half-Heusler YPdBi in F-43m; PET-MAD-S 1.6 (machine-learned potential); volume 24.9 Å³ per atom
trigonal AlBSb2 in P3m1; PET-OMat-S (machine-learned potential); volume 24.1 Å³ per atom
bcc Al; CHGNet 0.3.0 (machine-learned potential); volume 17.1 Å³ per atom; vs measured: Al (Fm-3m): volume = 16.60 Å³/atom (diffraction)
trigonal EuSiSb2 in P3m1; PBEsol; volume 31.0 Å³ per atom
orthorhombic barium zirconium titanium oxide (Ba2ZrTiO6) in Pmm2, +1.6% [100] uniaxial strain; rigid-ion Morse (force field) (remark: doubtful); volume 14.0 Å³ per atom
chalcopyrite ZnGeAs2; LDA; volume 21.7 Å³ per atom; vs measured: volume = 22.40 Å³/atom (diffraction)
lisitsynite (KBSi2O6), +3% [001] uniaxial strain; PET-OMat-S+D3(BJ) (machine-learned potential); volume 12.6 Å³ per atom; vs measured: unstrained KBSi2O6 (P212121): volume = 12.23 Å³/atom (diffraction)
cubic cobalt silicide (CoSi) in Fm-3m; PET-OMat-S (machine-learned potential); volume 12.7 Å³ per atom
monoclinic ordered Mg0.375Zn0.625O in Pm, 46% unlike-species pairs, Pm ordering; SevenNet-l3i5 (machine-learned potential); volume 12.3 Å³ per atom
hexagonal tantalum vanadium nitride (Ta4VN5) in P-6m2, -1.6% isotropic strain within the (0001) plane; PBEsol; volume 10.0 Å³ per atom
monoclinic SnGeSi2O8 in Pm, pressure: 5 GPa; PBE; volume 9.3 Å³ per atom
In4N3Cl3 in Cm; PBEsol; volume 20.6 Å³ per atom
rhombohedral ordered Cd0.5Zn0.5Te in R3m, -1.5% isotropic strain within the (0001) plane; PBEsol; volume 31.0 Å³ per atom
tetragonal Zn4GeSiO8 in I-4; rigid-ion Morse (force field); volume 11.7 Å³ per atom
cubic spinel In2CdO4, +2.4% isotropic strain within the (001) plane; PET-MAD-S 1.6 (machine-learned potential); volume 14.0 Å³ per atom; vs measured: unstrained In2CdO4 (Fd-3m): volume = 13.75 Å³/atom (diffraction)
roquesite (InCuS2); PET-MAD-S 1.6+D3(BJ) (machine-learned potential); volume 20.9 Å³ per atom; vs measured: volume = 21.22 Å³/atom (diffraction)
tetragonal NbTaS2F4 in P4/mmm, -3% [100] uniaxial strain; PBEsol; volume 18.7 Å³ per atom
tetragonal cadmium manganese telluride (CdMnTe2) in I-42d; PBE (remark: not the ground state); volume 34.0 Å³ per atom
half-Heusler ErNiSb in F-43m; PBEsol; volume 20.4 Å³ per atom; vs measured: volume = 20.55 Å³/atom (diffraction)
rhombohedral CdSiN2 in R3m, pressure: 8 GPa; rSCAN; volume 11.6 Å³ per atom
orthorhombic AlScTe2H2 in Pmm2, pressure: 12 GPa; PBEsol; volume 14.2 Å³ per atom
hexagonal vanadium tungsten molybdenum sulfide (V2WMoS8) in P-6m2, +0.75% isotropic strain within the (0001) plane; rev-vdW-DF2; volume 17.7 Å³ per atom
monoclinic Ti5NbC2N2 in C2, +1% isotropic strain within the (001) plane; PBEsol; volume 11.6 Å³ per atom
cubic perovskite SnCaO3; PET-OMAD-S (machine-learned potential); volume 13.0 Å³ per atom; vs measured: volume = 12.28 Å³/atom (diffraction)
cubic palladium oxide (PdO) in F-43m; PBE; volume 14.7 Å³ per atom; vs measured: PdO (P42/mmc): volume = 12.23 Å³/atom (diffraction)
Cu2VN2Br in P-6m2; LDA; volume 11.4 Å³ per atom
monoclinic ordered Sn0.5Si0.5O2 in Pc, +1.5% isotropic strain within the (001) plane; r2SCAN; volume 17.6 Å³ per atom
monoclinic Zn2Pb4SeTe5 in Pm; PBE; volume 34.6 Å³ per atom
tetragonal Ge6SnSe7 in I4/mmm; PBE; volume 23.8 Å³ per atom
tetragonal ZnPbSTe in P4/mmm, pressure: 1 GPa; optB88-vdW; volume 26.5 Å³ per atom
orthorhombic magnesium chloride (MgCl2) in Pnnm; SCAN; volume 21.3 Å³ per atom; vs measured: MgCl2 (P-3m1): volume = 22.68 Å³/atom (diffraction)
trigonal PtSTe in P3m1; r2SCAN+rVV10; volume 21.0 Å³ per atom